We ran DFT (LDA) on Ta4Pb4C5Ge3 (P3m1, no. 156) and found that its calculated VBM–CBM gap is 0.00 eV. In experiments on PbSnO3 (Fd-3m), the band gap is 2.8 eV (powder, UV-vis diffuse reflectance). When cubic perovskite lead metastannate (Pm-3m, no. 221) is calculated with DFT-PBEsol (remark: doubtful), the calculated VBM–CBM gap is 1.49 eV. Measurements on unstrained BN (hexagonal, P63/mmc) find a band gap of 5.8 eV (298 K). We ran optB88-vdW on boron nitride (BN) (Fmm2, no. 42) (-2.4% biaxial strain in the (010) plane) and found that its calculated VBM–CBM gap is 3.38 eV. Experiment gives unstrained MgSiN2 (wurtzite-type superstructure, orthorhombic, Pna21) a band gap of 5.6 eV (powder, X-ray absorption and emission spectroscopy). When orthorhombic magnesium silicon nitride (Pna21, no. 33) (+1.2% shear strain between [001] and [010]) is calculated with WC, the calculated VBM–CBM gap is 4.12 eV. As measured, YCoGa5 (P4/mmm) at ambient pressure has a band gap of 0 eV (a metal, no gap). When YCoGa5 (P4/mmm, no. 123) (at 1.5 GPa) is calculated with DFT-r2SCAN, the calculated VBM–CBM gap is 0.00 eV. When ordered Hf0.4Zr0.6O2 (C2/m, no. 12) is calculated with DFT-r2SCAN, the calculated VBM–CBM gap is 3.99 eV. When CrMoN2 (P-3m1, no. 164) (-1.5% biaxial strain in the (0001) plane) is calculated with DFT-PBE (remark: doubtful), the calculated VBM–CBM gap is 0.00 eV. When cubic perovskite cesium tin tribromide (-1% uniaxial strain along [110]) is calculated with HSE06@PBE, the calculated VBM–CBM gap is 1.21 eV. We ran DFT-HSE06 on an atomically thin sheet of germanium(IV) selenide (GeSe2) (on the lattice of GeS2) and found that its calculated VBM–CBM gap is 1.44 eV. When AgCu5I6 (Pm, no. 6) (+1.5% uniaxial strain along [010], other dimensions held) is calculated with PBE+D3+SOC, the calculated VBM–CBM gap is 1.09 eV. When LuH2Cl (P6/mmm, no. 191) is calculated with PBE0, the calculated VBM–CBM gap is 1.64 eV. When AgCuIn2 (P4mm) is calculated with DFT-r2SCAN, the calculated VBM–CBM gap is 0.00 eV.